{"formula": "Bi3SbSe3Te3", "sg": "Cm, #8", "case": "neutral point defect Sb(Bi) (site 1 of 3), 30-atom cell, from the pure elements", "xc": "r2SCAN+rVV10", "ΔEf [eV]": 0.3}
{"formula": "IrPt2S6", "sg": "C2/m, #12", "case": "two-dimensional (2D) nanosheet, 2 layers", "xc": "rev-vdW-DF2", "cleaving energy [J/m²]": 0.5}
{"formula": "Pt3SSe2Te3", "sg": "Cm, #8", "xc": "rev-vdW-DF2", "DOS within ~0.2 eV of EF [states/eV per atom]": 0.286}
{"formula": "NbRh", "sg": "P4/mmm, #123", "xc": "r2SCAN+D3(BJ)", "V/N [A^3/atom]": 15, "experimental value": "volume 15.38 Å³/atom (diffraction)"}
{"formula": "ordered PbS0.4Se0.6", "sg": "Immm, #71", "case": "neutral point defect V(Pb) (next to 2 S and 4 Se), 30-atom cell, from the pure elements", "xc": "DFT (PBEsol)", "ΔEf [eV]": 2.2}
{"formula": "TiIrO4", "sg": "Pmn2_1, #31", "xc": "DFT (r2SCAN)", "remark": "doubtful: the average over energy may be far from the value at the Fermi level itself, and can even change the other way", "DOS within ~0.4 eV of EF [states/eV per atom]": 0.312}
{"formula": "Ti6RhCu", "sg": "I4/mmm, #139", "case": "(100) surface, 10.6 Å film", "xc": "DFT (r2SCAN)", "WF [eV]": 4.1}
{"formula": "Mg5Hf3", "sg": "P4/mmm, #123", "case": "(110) surface, 4.4 Å film", "xc": "DFT (r2SCAN)", "avg. NN distance rNN [Å]": 2.996, "slab thickness d between the centres of the outermost atoms [Å]": 2.159, "minimum distance between any two atoms [Å]": 2.914}
{"formula": "KGdTe2", "sg": "R-3m, #166", "case": "(10-10) surface, 7.7 Å film", "xc": "DFT (PBEsol)", "max. atomic spin moment ms [μ_B]": 6.970}
{"formula": "Ca3Mg4", "sg": "P6_3/m, #176", "xc": "TM", "DOS within ~0.4 eV of EF [states/eV per atom]": 0.787}
{"formula": "nickel", "case": "(111) surface, 12.0 Å film", "xc": "DFT (r2SCAN)", "remark": "doubtful: it includes the strain energy of another functional's geometry", "γ_surf [J/m²]": 2.1, "experimental value": "Ni (Fm-3m): mean surface energy 1.86 J/m²"}
{"formula": "Hf2Co4Ga3", "sg": "C2/m, #12", "case": "(010) surface, 4.3 Å film", "xc": "DFT (PBEsol)", "WF [eV]": 4.2}
{"formula": "AlGa3Se6", "sg": "Cm", "xc": "DFT (PBEsol)", "remark": "doubtful", "electron effective mass [mₑ]": 0.20}
{"formula": "AuAg2S2", "sg": "I4/mmm, #139", "case": "(101) surface, 10.8 Å film", "xc": "SCAN+rVV10", "WF [eV]": 5.7}
{"formula": "Hf5Ir3", "sg": "P6_3/mcm, #193", "xc": "DFT (r2SCAN)", "DOS within ~0.4 eV of EF [states/eV per atom]": 0.824}
{"formula": "germanium phosphide", "case": "two-dimensional (2D) nanosheet", "xc": "r2SCAN+D3(BJ)-ATM", "electron affinity [eV]": 4.3}